{"compound": "SiF4", "space_group": "C2/c, #15", "expt.": "SiF4 (I-43m): volume = 15.83 Å³/atom (diffraction)", "method": "HSE06+D3", "remark": "doubtful: two programs disagree under rev-vdW-DF2", "volume per atom [Å^3/atom]": 15}